Q: What does DFT-LDA give for Co₃NiSi₈ (space group R3̄m) (-3% biaxial strain in the (0001) plane, other dimensions held)?
A: The density of electronic states g(E) within roughly 0.4 eV on either side of the Fermi level is 0.239 states/eV per atom, the strain energy Es is 34.40 meV per atom and the average of the two in-plane principal stresses (tension taken as positive) is -16.05 GPa.

As measured, unstrained HfTiO4 (alloy, Pbcn) has a static permittivity of 33 (293 K, dielectric measurement at 1 kHz).
Q: What does DFT (PBE) give for HfTiO₄ (space group I4₁/amd) (on the lattice of HfSiO4) (remark: doubtful)?
A: The static k value is 20.

Task: estimate the DFT (PBEsol) result for a two-dimensional structure of Nb₄Te₃SSe₄ (remark: doubtful).
Answer: work function φ 4.9 eV

Task: estimate the DFT (PBEsol) result for La₆ZnSiC₂ (space group P4/mmm).
Answer: average volume per atom 26 Å³/atom

Task: estimate the DFT (PBE) result for LaScGaN3 (space group P3m1) (on the lattice of YScGaN3).
Answer: mean NN distance 2.239 Å and mean La-site bond distance (CN = 6) 2.458 Å

Task: estimate the DFT (PBEsol) result for Mg3CdZn2S6 (space group P3m1).
Answer: lowest zone-centre optic mode frequency (negative when imaginary) 29.18 cm⁻¹, direction-averaged optical dielectric constant 5.066 and zero-frequency electronic refractive index (directional average) 2.251

Task: estimate the DFT-LDA result for VSTe (space group P3̄m1) (on the lattice of MoSTe).
Answer: total magnetic moment per atom 0.1 Bohr magnetons per atom

Q: What does PBE+D3(BJ) give for Mo₃ReS₈ (space group Pmm2) (-4.5% biaxial strain in the (010) plane)?
A: The average volume per atom is 16 Å³/atom.

Q: What does DFT (PBEsol) give for Sr2TiHfO6 (space group P4/mmm)?
A: The average volume per atom is 13 Å³/atom.

Task: estimate the GFN1-xTB (tight binding) result for CoNi₃GeSi₃ (space group Pm) (+2.4% biaxial strain in the (001) plane) (remark: doubtful: it relaxed to a cell whose proportions differ from the given one's by over 8%).
Answer: average volume per atom 14 Å³/atom

Task: estimate the PET-OMat-S (machine-learned potential) result for Cd₈S₃Te₅ (space group P3m1) (-1% uniaxial strain along [0001]).
Answer: strain energy Es 0.518 meV per atom and uniaxial tensile stress (negative in compression) -0.513 GPa

Q: What does DFT (PBE) give for a sheet of Sc2SeTe2?
A: The lowest zone-centre optic mode frequency (negative when imaginary) is 50.33 cm⁻¹.

Q: What does r2SCAN meta-GGA give for CrMnSbO₆ (space group P4₂nm)?
A: The total magnetic moment per atom is 0.0 Bohr magnetons per atom.

Q: What does SevenNet-l3i5 (machine-learned potential) give for CaGa₂ (space group P6₃/mmc)?
A: The average volume per atom is 22 Å³/atom.

Task: estimate the DFT (PBEsol) result for Ni8GeSi7 (space group Pm) (-1.5% biaxial strain in the (100) plane).
Answer: average volume per atom 12 Å³/atom

When La (Fm-3m) is measured, the volume is 37.03 Å³/atom (diffraction).
Q: What does CHGNet 0.3.0 (machine-learned potential) give for hcp La (space group P6₃/mmc)?
A: The average volume per atom is 38 Å³/atom.